Q: What does r2SCAN+D3(BJ) give for berndtite (stannic sulfide) (space group P-3m1) (remark: without LO-TO splitting)?
A: The highest optical phonon frequency at Γ is 345 cm⁻¹.
When SnS2 (P-3m1) is measured, the highest zone-centre phonon is 339 cm⁻¹ (single crystal, room-temperature far-infrared reflectivity).

Task: estimate the r2SCAN result for Cr5W3 (space group P4/mmm) (on the lattice of V3Cr5) (remark: without LO-TO splitting).
Answer: highest optical phonon frequency at Γ 383 cm⁻¹

Q: What does HSE06 give for Zn5Mo (space group Cmmm) (remark: without LO-TO splitting)?
A: The highest optical phonon frequency at Γ is 227 cm⁻¹.

Task: estimate the PET-OMat-S (machine-learned potential) result for CaCuP (space group P63/mmc) (remark: without LO-TO splitting).
Answer: highest optical phonon frequency at Γ 286 cm⁻¹

Task: estimate the PBEsol result for KNbO3 (space group P4mm) (-4.5% uniaxial strain along [001], other dimensions held) (remark: doubtful: two programs disagree under PBEsol; without LO-TO splitting).
Answer: highest optical phonon frequency at Γ 568 cm⁻¹
When unstrained KNbO3 (orthorhombic perovskite, Amm2) is measured, the highest zone-centre phonon is 602 cm⁻¹ (ceramic, 300 K, Raman scattering).

Q: What does HSE06 give for HfSb2 (hafnium diantimonide) (space group P4/nmm) (remark: without LO-TO splitting)?
A: The highest optical phonon frequency at Γ is 200 cm⁻¹.

Task: estimate the GFN1-xTB (tight binding) result for SnPb3Se3Te (space group R3m) (-3% biaxial strain in the (0001) plane, other dimensions held) (remark: without LO-TO splitting).
Answer: highest optical phonon frequency at Γ 208 cm⁻¹

Task: estimate the vdW-DF-C09 result for MoP (space group P-6m2) (+2.25% shear strain between [11-20] and [1-100]) (remark: without LO-TO splitting).
Answer: highest optical phonon frequency at Γ 412 cm⁻¹
When unstrained MoP (P-6m2) is measured, the highest zone-centre phonon is 409 cm⁻¹ (single crystal, Raman at room temperature).

Task: estimate the r2SCAN+rVV10 result for VPt3Se2Te6 (space group P3m1) (remark: without LO-TO splitting).
Answer: highest optical phonon frequency at Γ 270 cm⁻¹

Q: What does PBEsol give for ZnSe (zinc monoselenide) (space group R3m) (remark: without LO-TO splitting)?
A: The highest optical phonon frequency at Γ is 242 cm⁻¹.
As measured, ZnSe (zinc blende, F-43m) has a highest zone-centre phonon of 205 cm⁻¹ (powder, 300 K, Raman scattering).

Q: What does r2SCAN give for Cd4ZnSSe4 (space group Imm2) (+3% shear strain between [100] and [010]) (remark: without LO-TO splitting)?
A: The highest optical phonon frequency at Γ is 270 cm⁻¹.

Q: What does r2SCAN give for Pt4CrV (space group Pmmm) (+1.5% uniaxial strain along [010]) (remark: doubtful; without LO-TO splitting)?
A: The highest optical phonon frequency at Γ is 229 cm⁻¹.

Q: What does PBEsol give for rutile MgF2 (space group P42/mnm) (started as rutile) (remark: without LO-TO splitting)?
A: The highest optical phonon frequency at Γ is 507 cm⁻¹.
Experimentally, it has a highest zone-centre phonon of 511.2 cm⁻¹ (rutile, single crystal, 300 K, Raman spectroscopy).

Q: What does rev-vdW-DF2 give for r-boron nitride (remark: without LO-TO splitting)?
A: The highest optical phonon frequency at Γ is 1341 cm⁻¹.
In experiments on BN (R3m), the highest zone-centre phonon is 1366 cm⁻¹ (rhombohedral, ABC stacking, powder, Raman spectroscopy).

Q: What does PBEsol give for Al4GaN2Sb3 (space group I-4m2) (remark: without LO-TO splitting)?
A: The highest optical phonon frequency at Γ is 529 cm⁻¹.

Task: estimate the PBEsol result for Rh3CuTi4 (space group P4/mmm) (remark: without LO-TO splitting).
Answer: highest optical phonon frequency at Γ 281 cm⁻¹

Task: estimate the HSEsol result for Co3WTi4 (space group P4/mmm) (remark: without LO-TO splitting).
Answer: highest optical phonon frequency at Γ 336 cm⁻¹

Task: estimate the r2SCAN result for Sn2Hg4Se5Te (space group P3m1) (remark: without LO-TO splitting).
Answer: highest optical phonon frequency at Γ 177 cm⁻¹

Task: estimate the r2SCAN result for WNbFe (space group Imma) (remark: without LO-TO splitting).
Answer: highest optical phonon frequency at Γ 388 cm⁻¹

Q: What does LDA give for black elemental phosphorus (space group Cmce) (-2.25% uniaxial strain along [100]) (remark: without LO-TO splitting)?
A: The highest optical phonon frequency at Γ is 472 cm⁻¹.
Experiment gives unstrained P (orthorhombic A17 black phosphorus, Cmce) a highest zone-centre phonon of 467 cm⁻¹ (Raman).

Q: What does r2SCAN give for AuCu2Zn (space group I-4m2) (remark: doubtful: differences from other cells or methods may come from unequal k-meshes, smearings or other settings; without LO-TO splitting)?
A: The highest optical phonon frequency at Γ is 199 cm⁻¹.

Q: What does HSE06 give for Ni4Hf (space group I4/m) (on the lattice of TaNi4) (remark: without LO-TO splitting)?
A: The highest optical phonon frequency at Γ is 261 cm⁻¹.

Task: estimate the MACE-MPA-0 (machine-learned potential) result for V2TiO4 (space group Imma) (remark: doubtful; without LO-TO splitting).
Answer: highest optical phonon frequency at Γ 633 cm⁻¹

Q: What does rVV10 give for Y5C (space group R-3m) (remark: without LO-TO splitting)?
A: The highest optical phonon frequency at Γ is 389 cm⁻¹.

Q: What does r2SCAN give for AgNiTi4 (space group Cmmm) (remark: without LO-TO splitting)?
A: The highest optical phonon frequency at Γ is 313 cm⁻¹.

Task: estimate the PBEsol result for BaGaAs (space group P3m1) (remark: without LO-TO splitting).
Answer: highest optical phonon frequency at Γ 173 cm⁻¹

Task: estimate the LDA result for Hg3PbS2Te2 (space group Amm2) (remark: without LO-TO splitting).
Answer: highest optical phonon frequency at Γ 286 cm⁻¹

Q: What does PBEsol+D3(BJ)-ATM give for HgI (dimercury diiodide) (space group I4/mmm) (remark: without LO-TO splitting)?
A: The highest optical phonon frequency at Γ is 204 cm⁻¹.
In experiments on it, the highest zone-centre phonon is 194 cm⁻¹ (Raman and infrared spectroscopy).

Q: What does r2SCAN give for GaInSb2 (space group R3m) (remark: without LO-TO splitting)?
A: The highest optical phonon frequency at Γ is 214 cm⁻¹.

Task: estimate the r2SCAN+D3(BJ) result for γ-InSe (space group R3m) (at 1.5 GPa) (remark: without LO-TO splitting).
Answer: highest optical phonon frequency at Γ 236 cm⁻¹
As measured, InSe (gamma (layered), R3m) at ambient pressure has a highest zone-centre phonon of 227 cm⁻¹ (Raman).

Task: estimate the rev-vdW-DF2 result for PtHf2SSe5 (space group P3m1) (at 4 GPa) (remark: without LO-TO splitting).
Answer: highest optical phonon frequency at Γ 328 cm⁻¹

Q: What does PBEsol give for CuAu-ordered AlGaN2 (at 6 GPa) (remark: without LO-TO splitting)?
A: The highest optical phonon frequency at Γ is 711 cm⁻¹.